DFT results

Compound & Symmetry & Case & expt. & Method & Remark & Average volume per atom [Å3/atom] \\
\hline
Sc2AgGa & Fm-3m & - & - & r²SCAN & - & 19.4 \\
AlB2-type hafnium diboride & P6/mmm & - & volume 9.90 Å³/atom (diffraction) & PET-MAD-S 1.6 (machine-learned potential) & - & 9.8 \\
NbC (niobium carbide) & Pm-3m & - & NbC (Fm-3m): volume 11.16 Å³/atom (diffraction) & PBEsol & - & 13.6 \\
InGaSSe & R3m & - & - & r²SCAN & doubtful: the cell's symmetry or starting geometry may have kept it from a lower structure & 22.2 \\
Al3BAs4 & Amm2 & - & - & MACE-MPA-0+D3(BJ) (machine-learned potential) & - & 20.5 \\
YLaO2 & R-3m & at 1.5 GPa & - & SevenNet-0+D3(BJ) (machine-learned potential) & - & 20.2 \\
Cu2PdCoN & P4/mmm & - & - & MACE-MPA-0 (machine-learned potential) & - & 11.3 \\
rutile tin dioxide & P4_2/mnm & +2.4% biaxial strain in the (110) plane & unstrained SnO2 (P42/mnm): volume 11.92 Å³/atom (diffraction) & rigid-ion Morse (force field) & - & 12.4 \\